{"formula": "BaCa2S3", "sg": "Immm", "xc": "r2SCAN meta-GGA", "volume [Å³/atom]": 28}
{"formula": "Ta3Au", "sg": "Cmmm", "xc": "vdW-DF-cx", "volume [Å³/atom]": 17, "observed": "Ta3Au (Pm-3n): volume = 17.78 Å³/atom (diffraction)"}
{"formula": "PtZnZr", "sg": "Cmcm", "xc": "r2SCAN+D3(BJ)+SOC", "volume [Å³/atom]": 17}
{"formula": "AlGaTa6", "sg": "Pm-3", "xc": "MACE-MPA-0 (machine-learned potential)", "volume [Å³/atom]": 17}
{"formula": "Mn2Si2Tb", "sg": "I4/mmm", "xc": "r2SCAN meta-GGA", "remark": "not the ground state; doubtful: the cell isn't fully relaxed", "volume [Å³/atom]": 16}
{"formula": "BaPt2Cu3", "sg": "P6/mmm", "xc": "r2SCAN+SOC", "volume [Å³/atom]": 18}
{"formula": "Hf2Ir6Pt3Zr", "sg": "C2/m", "case": "(001) plane strained biaxially by +1.5%", "xc": "MS-B86bl", "volume [Å³/atom]": 16}
{"formula": "AuGe2LaMg", "sg": "I-4m2", "xc": "DFT-LDA", "volume [Å³/atom]": 20}